Calculated properties

K2Ag(SeO4)2 [C2/m] by r²SCAN => volumetric mass density 4.16 g cm⁻³, decomposition energy ΔE_d (compound minus competing phases) -1 meV/atom, E_coh 3.57 eV/atom
Sc2MgAs2 [P4/mbm] by r²SCAN => net magnetization 0.00 μB/atom
hexagonal PaAuZn [P6_3/mmc, #194] by r²SCAN => volumetric mass density 13.55 g cm⁻³, decomposition energy ΔE_d (compound minus competing phases) -8 meV/atom, E_coh 4.11 eV/atom, DOS at E_F 0.76 per eV per atom
triclinic Cs3LiBSe4 [P-1, #2] by GGA-PBE => E_form -0.94 eV/atom
orthorhombic CH3Br [Cmc2_1, #36] by HSE => calculated bandgap 5.95 eV
tetragonal DyCuOSe [P4/nmm, #129] by r²SCANh => volumetric mass density 8.20 g cm⁻³, decomposition energy ΔE_d (compound minus competing phases) -14 meV/atom
hexagonal CsNbI3 [P6_3/mmc, #194] by r²SCAN+rVV10 => volumetric mass density 5.27 g cm⁻³, decomposition energy ΔE_d (compound minus competing phases) 101 meV/atom, E_coh 3.37 eV/atom
monoclinic In2Te3 [Cc, #9] by r²SCAN+rVV10 => mean atomic volume 35.9 Å³/atom; vs expt.: In2Te3 (F-43m): volume 35.18 Å³/atom (diffraction)
monoclinic IrSeI [C2/m, #12] by rev-vdW-DF2 => volumetric mass density 8.79 g cm⁻³
monoclinic Cs2AgCuBr6 [C2/m, #12] by HSEsol => calculated bandgap 0.92 eV
cubic MgCoRuSn [F-43m, #216] by r²SCAN => E_form -0.07 eV/atom
CsLi3Mn4Sb4 [I4mm] by r²SCAN+rVV10 => mean atomic volume 24.4 Å³/atom
trigonal Tl4TbTe5 [P3m1, #156] by r²SCAN+rVV10 => mean atomic volume 35.2 Å³/atom
trigonal Li3Zr4As5 [P-3m1, #164] by r²SCAN => K_0 97 GPa
rhombohedral MgTeS3O12 [R3, #146] by r²SCAN => mean atomic volume 15.3 Å³/atom
monoclinic CaMnAs2 [P2_1/m, #11] by r²SCAN => net magnetization 0.00 μB/atom
orthorhombic In3AlAs2P2 [Pmc2_1, #26], gap: HSE06, wavelength: 589, thickness: 500 by r²SCAN+rVV10 => calculated Kane parameter E_p for the transition across the lowest direct bandgap 4.31 eV
orthorhombic CrOF [Pca2_1, #29] by HSE => spin-alignment-induced bandgap narrowing in HSE06 0.85 eV, HSE06 energy gap of the FM spin configuration 3.24 eV
orthorhombic BaMgSiS4 [Ama2, #40] by r²SCAN+rVV10 => E_form -1.60 eV/atom
KRaSeF [P4/nmm] by HSE => E_form -2.35 eV/atom
monoclinic Eu2SiO4 [P2_1/m, #11] by r²SCAN => net magnetization 2.00 μB/atom; vs expt.: Eu2SiO4 (orthorhombic, Pnma): saturation moment per atom 1.86 μB (single crystal, 0 K)
orthorhombic CsFeTiO4 [Pmma, #51] by r²SCAN => calculated minimum vertical gap between the valence and conduction bands 2.80 eV
hexagonal La2MgRu3 [P6_3/mmc, #194] by r²SCAN (remark: the magnetic order is undecided) => net magnetization 0.00 μB/atom
tetragonal YFe4N4 [I4/m, #87] by r²SCAN => E_form -0.46 eV/atom